Simulation summary

Task: estimate the LDA result for FeMnY2O6 (space group Fm-3m, #225) (same cell size and shape as La2MnFeO6).
Answer: net magnetization 0.70 Bohr magnetons per atom

Q: What does PBEsol give for nitinol (space group P4/nmm, #129) ((001) plane strained biaxially by +3%, remaining dimensions unchanged)?
A: The average nearest-neighbor distance is 2.511 angstrom, the shortest Ti–neighbor distance in the first coordination shell is 2.511 angstrom and the longest center-to-vertex distance in the Ti coordination polyhedron is 3.153 angstrom.

Task: estimate the SevenNet-l3i5 (machine-learned potential) result for Zn2Mg3O5 (space group R-3m, #166).
Answer: bulk modulus B 155 GPa

Task: estimate the PBE+D3(BJ) result for silica (space group Pna2_1, #33) (ε_biax = +3% in the (001) plane).
Answer: calculated band-gap energy 5.40 eV
As measured, unstrained SiO2 (quartz, P3121) has a band gap of 9.3 eV (single crystal, 298 K, indirect).

Q: What does PBEsol give for Cd2SSe (space group P3m1, #156) (uniaxial [0001] strain of -1.5%)?
A: The E_strained − E_unstrained is 1.217 meV atom⁻¹ and the uniaxial stress σ (positive in tension) is -0.915 GPa.

Task: estimate the PBE result for GeSc4Te7 (space group P-3m1, #164) ((0001) plane strained biaxially by +1.6%, remaining dimensions unchanged).
Answer: electron effective mass m* 0.67 m0

Task: estimate the LAK result for NaLa2FeO6 (space group R-3) (+1% biaxial strain in the (11-20) plane).
Answer: net magnetization 0.30 Bohr magnetons per atom

Q: What does PBE give for HfZrO4 (space group Pmmn) (-0.5% uniaxial strain along [100])?
A: The longest center-to-vertex distance in the Hf coordination polyhedron is 2.070 angstrom and the average transverse strain is 0.177 %.

Q: What does PBEsol give for NiPdCoFe (space group Pmmm, #47) (remark: doubtful)?
A: The density of states within about 0.2 eV of the Fermi energy is 0.757 states/eV per atom.

Task: estimate the PBE result for AlHfC2 (space group P4/mmm, #123).
Answer: E_form -0.10 eV/atom

Q: What does optB88-vdW give for CoPtO2 delafossite (ε_biax = -2.25% in the (0001) plane) (remark: doubtful)?
A: The density of states within about 0.2 eV of the Fermi energy is 0.209 states/eV per atom.

Task: estimate the PET-OMat-S (machine-learned potential) result for Sc4AlGaN6 (space group C2/m) (+1.6% biaxial strain in the (001) plane).
Answer: V/N 11.1 Å^3/atom

Task: estimate the PBEsol result for Co2MoAl (space group Cmmm, #65).
Answer: calculated band-gap energy 0.00 eV

Q: What does CHGNet 0.3.0 (machine-learned potential) give for anatase (titanium dioxide) (ε_biax = -0.8% in the (100) plane)?
A: The E_strained − E_unstrained is 0.992 meV atom⁻¹ and the mean in-plane normal stress in the tension-positive convention is -1.700 GPa.

Q: What does PBE0 give for InGaZnO4 (space group R3m) (-1.5% uniaxial strain along [0001])?
A: The calculated lowest direct band-gap energy E_dir is 3.907 eV.
When unstrained InGaZnO4 (R-3m) is measured, the band gap is 3.27 eV (powder, optical gap).

Q: What does revTPSS give for W2MoCrN4 (space group P3m1) (+1% biaxial strain in the (10-10) plane) (remark: doubtful)?
A: The calculated band-gap energy is 0.00 eV.